First-principles data

r2SCAN+rVV10 predicts that neutral Zn on the Te site (2-fold site) in ZnHg2Te3 (C2) (24-site supercell) has a calculated widest gap near the Fermi level of 0.671 eV and a calculated gap between filled and empty levels of 0.671 eV. rev-vdW-DF2 gives the (001) surface of IrGe (Pnma) (film thickness 6.3 Å) a work function of 4.96 eV. r2SCAN+SOC gives ordered Hf0.25Zr0.5Ti0.25N (P2/m) a density of states within about 0.4 eV of the Fermi level of 0.363 states/eV per atom. PET-OMat-S (machine-learned potential) gives a neutral Pb monovacancy in PbGeO4 (Pmn21) (relative to the pure elements, supercell of 24 atoms) a formation energy of 7.92 eV. PBE gives the (010) surface of NbTa2N3 (Ima2) (film thickness 4.5 Å) (remark: doubtful: it includes the strain energy of another functional's geometry) a surface energy of 3.29 J/m2. PBE gives the (010) surface of Hf2Ti2NbN5 (Imm2) (8.8 Å film) a work function of 2.63 eV. PET-OMAD-S+D3(BJ) (machine-learned potential) gives W3S4Se2 (Cm) a shear modulus (Hill average) of 52.11 GPa, a Young's modulus (Hill average) of 127.3 GPa and a Poisson's ratio (Hill average) of 0.222. r²SCAN gives yttrium platinum antimonide (F-43m) a volume of 23.8 Å³/atom. Measurements on YPtSb (F-43m) find a volume of 23.05 Å³/atom (diffraction). PBE gives the (010) surface of SnVNb2 (Ama2) (film thickness 7.3 Å) a calculated band gap of 0.00 eV. r²SCAN gives a neutral Pb monovacancy in PbSiGe2 (Pmn21) (relative to the pure elements, supercell of 32 atoms) a formation energy of 1.86 eV. r²SCAN gives the (010) surface of monoclinic KO3Cl (P21/m) (film thickness 5.6 Å) an electron affinity of 0.99 eV. BLYP gives the (110) surface of ordered Zr0.5Ti0.5N (P4/mmm) (film thickness 6.6 Å) a work function of 2.02 eV. revTPSS predicts that Al5Ni2Co2Ir (R3m) has a density of states within about 0.4 eV of the Fermi level of 0.405 states/eV per atom, a spin polarisation near the Fermi level of -7.97 % and a largest spin moment on one atom of 0.885 μB. PBE+D3(BJ) gives a sheet of InTe (R3m) (3 layers) a cleavage energy of 0.32 J/m2. PBE0@PBE predicts that tantalum pentoxide (Cmmm) has a calculated band gap of 4.67 eV. In the lab, Ta2O5 (phase not stated) shows a band gap of 4.0 eV. PBE0@PBE predicts that BaCl2 (P-62m) has a calculated band gap of 6.61 eV. PBE gives Si3GeSn2 (P3m1) an elastic constant C44 of 36.22 GPa. PBEsol gives a neutral C monovacancy (site 1 of 2) in ε-ditungsten carbide (27-atom simulation cell, C-rich chemical potentials) a formation energy of 0.48 eV. rSCAN predicts that the (110) surface of zinc-blende HgSe (F-43m) (8.7 Å film) has an ionization energy of 5.62 eV. Experiment gives HgSe (F-43m) an ionisation energy of 5.8 eV (photoelectric threshold). PBEsol predicts that the (010) surface of ordered Ga0.25Al0.75As0.75Sb0.25 (Cm) (film thickness 10.2 Å) has an ionization energy of 5.09 eV. PBEsol predicts that the (10-10) surface of AlIn2P3 (P-3m1) (film thickness 9.8 Å) has a mean distance to the nearest neighbour of 2.506 Å, a distance between the film's outermost nuclei of 9.217 Å and a shortest distance between two atoms of 2.312 Å. r²SCAN gives the (11-20) surface of Zn2SrSb2 (P-3m1) (film thickness 4.5 Å) (remark: doubtful: it includes the strain energy of another functional's geometry) a surface energy of 0.45 J/m2. PBE gives Fe substituting for Ge in rutile GeO2 (P42/mnm) (25% Fe) a net spin moment of the cell of 2.002 μB and a largest spin moment on one atom of 1.596 μB. PBE predicts that the (010) surface of Ti6CN5 (C2/m) (film thickness 9.0 Å) has a density of states within about 0.2 eV of the Fermi level of 0.424 states/eV per atom. PBE gives the (11-20) surface of Pb3SSeTe (P3m1) (10.9 Å film) an electron affinity of 3.89 eV. LDA gives the (10-11) surface of alpha-Zr (P63/mmc) (12.1 Å film) a work function of 4.30 eV. As measured, Zr (P63/mmc) has a work function of 4.21 eV (polycrystal, thermionic). MS2 gives the (010) surface of B4N3P (Cm) (film thickness 4.1 Å) a calculated band gap of 1.95 eV. r2SCAN+D3(BJ) gives GaS (R-3m) (remark: doubtful: it includes the strain energy of another functional's geometry) a formation energy of -0.81 eV/atom. In the lab, GaS (P63/mmc) shows a formation enthalpy of -210 kJ/mol (298 K). PBE+D3(BJ) gives BiLiCl4 (C2/m) a formation energy of -1.35 eV/atom. LDA gives neutral As on the In site in indium arsenide (P3m1) (36-site supercell) (remark: doubtful) a net spin moment of the cell of 0.224 μB and a largest spin moment on one atom of 0.038 μB. PBEsol predicts that the (111) surface of iron (Fm-3m) (film thickness 15.7 Å) (remark: doubtful) has a mean distance to the nearest neighbour of 2.370 Å, a distance between the film's outermost nuclei of 13.62 Å and a shortest distance between two atoms of 2.339 Å. MACE-MPA-0+D3(BJ) (machine-learned potential) predicts that NbOBrI (C2) has a volume of 26.2 Å³/atom.